DFT results

| crystal | space group | system | experiment | method | remark | result |
|---|---|---|---|---|---|---|
| Pb4SeS3 | Pm-3m, no. 221 | - | - | PBEsol | - | transverse wave speed c_T in a polycrystalline solid 1.997 km/s; Debye temperature from elastic constants 222.0 K |
| SrNiCuZn | R3m, no. 160 | - | - | PET-OMat-S (machine-learned potential) | without LO-TO splitting | maximum zone-center phonon frequency (no LO-TO splitting) 236 cm^-1 |
| pyrite-type OsSe2 | - | - | - | LDA | - | theoretical energy band gap 0.00 eV |
| CsRbF2 | P4/mmm, no. 123 | - | - | PBEsol | - | bulk elastic modulus 33 GPa |
| MgZn2SSe2 | Cmc21, no. 36 | - | - | BLYP | - | hole effective mass (harmonic mean over directions) 0.447 mₑ |
| MgPt2Ga | P4/mmm | - | - | PBEsol | - | electrical resistivity at 300 K 4.4 μΩ cm |
| KHF2 | R-3m, no. 166 | - | KHF2 (I4/mcm): formation enthalpy -219.43 kcal/mol | r2SCAN | - | heat of formation -2.41 eV per atom |
| Mn2GaB6 | R-3m, no. 166 | - | - | PBEsol | - | average volume per atom 8.1 Å^3/atom |
| 15R-ZnS | - | -1.5% uniaxial deformation along [1-100] | unstrained ZnS (phase not stated): electronic permittivity 5.13 (square of refractive index), refractive index 2.35 (at 589 nm, 293 K) | PBEsol | - | lowest zone-center optical phonon frequency (negative if imaginary) 47.48 cm^-1; one-third of the trace of the high-frequency dielectric tensor 6.043; n_∞ (orientational average) 2.458 |
| Mg2Zn2Se3Te | Pm, no. 6 | - | - | B1WC | - | theoretical energy band gap 2.35 eV |
| MgHg2ZnSe4 | R3m, no. 160 | +1.6% uniaxial deformation along [0001] | - | r2SCAN | - | theoretical minimum vertical band gap 0.408 eV |
| MgYCuZn | F-43m | - | - | HISS | - | electronic density of states near the Fermi level (within about 0.2 eV) 0.451 states/eV per atom; Fermi-surface average of v_F 6.438 10⁵ m/s; Hill-averaged shear modulus G_H 34.52 GPa; isotropic Young's modulus in the Voigt–Reuss–Hill (VRH) scheme 88.04 GPa; C11 101.7 GPa; C12 47.09 GPa |
| W2NiAl3 | R-3m | -3% uniaxial strain along [0001] | - | r2SCAN | - | average strain perpendicular to the loading direction 0.732 % |
| La3As2 | C2/m, no. 12 | - | - | MACE-MPA-0 (machine-learned potential) | - | maximum phonon frequency at Γ (simulation cell) 162.4 cm^-1 |
| TiPd2 | I4/mmm, no. 139 | +1% uniaxial deformation along [100] | - | vdW-DF2 | - | average volume per atom 16.8 Å^3/atom |
| HfZrNi2 | Amm2, no. 38 | - | - | PBEsol | - | bulk elastic modulus 158 GPa |
| IrCu2Al4 | Cmmm, no. 65 | - | - | PET-OMat-S (machine-learned potential) | - | Hill-averaged shear modulus G_H 80.32 GPa; isotropic Young's modulus in the Voigt–Reuss–Hill (VRH) scheme 200.3 GPa; Poisson's ratio (Hill) 0.247; longitudinal sound speed in the polycrystalline material 5.874 km/s; transverse wave speed c_T in a polycrystalline solid 3.405 km/s; Debye temperature from elastic constants 460.0 K |
| MoNb4N5 | P-6m2, no. 187 | - | - | PBEsol | - | heat of formation -1.16 eV per atom |
| Y4Ga2N | I4/mmm, no. 139 | - | - | vdW-DF2 | - | electronic density of states near the Fermi level (within about 0.2 eV) 0.553 states/eV per atom |
| Cu2Sb-type MnAlGe | - | -1% uniaxial deformation along [001] | unstrained MnAlGe (P4/nmm): ordered moment 1.4 μB (powder, for Mn, neutron diffraction) | r2SCAN | - | electronic density of states near the Fermi level (within about 0.2 eV) 0.327 states/eV per atom; spin polarisation in the vicinity of the Fermi level 45.55 %; highest spin moment of any atom 2.583 Bohr magnetons; strain-induced change in total energy 1.071 meV per atom; σ_uniaxial (tensile > 0) -2.448 GPa |
| Ti2VSi2Ge | Cmmm, no. 65 | - | - | RPA@r2SCAN | - | heat of formation -0.35 eV per atom |
| Sc3RuGaAl2Ge2 | Amm2, no. 38 | - | - | r2SCAN | - | electronic density of states near the Fermi level (within about 0.2 eV) 0.227 states/eV per atom |
| PdAl2 | Fm-3m, no. 225 | +3.6% equibiaxial strain in (001), other strain components zero | - | MEAM (force field) | without LO-TO splitting | maximum zone-center phonon frequency (no LO-TO splitting) 306 cm^-1 |
| Lu2AsBi | R-3m, no. 166 | - | - | PBEsol | - | electronic density of states near the Fermi level (within about 0.2 eV) 0.195 states/eV per atom; Fermi-surface average of v_F 7.028 10⁵ m/s |